[HSE06 hybrid DFT] Li₃CuS₂ (Ibam): net spin moment = 0.00 μB per atom
[r2SCAN meta-GGA] Ba3Nd2Ag2O5Te2 (Cmc21): bulk modulus B_0 = 64 GPa
[r2SCAN meta-GGA] Nb₄O₅ (P4₂/nmc), neutral point defect Va_O: change in total supercell magnetisation on introducing a vacancy = 0.00 μ_B
[r2SCAN+rVV10] Ba₁₂MoZnSn₃P₁₁ (P1): calculated density = 4.76 g/cm^3, energy relative to the most stable decomposition products = 163 meV/atom, E_coh per atom = 3.94 eV/atom
[r2SCAN meta-GGA] Li₄ZnTeO₆(110) slab (C2/c): surface energy σ = 0.92 J m⁻²
[HSE06 hybrid DFT] LiSc12(NH)(NH2)5F30 (P1): theoretical band gap = 4.90 eV
[r2SCAN meta-GGA] SrSi₆N₈ (Pmn2₁): cell volume per atom = 11.9 Å³ per atom; vs experiment: SrSi6N8 (Imm2): volume 11.64 Å³/atom (diffraction)
[r2SCAN meta-GGA] Li₁₁Mg₂Ga₅Al₆O₂₄ (P1): net spin moment = 0.00 μB per atom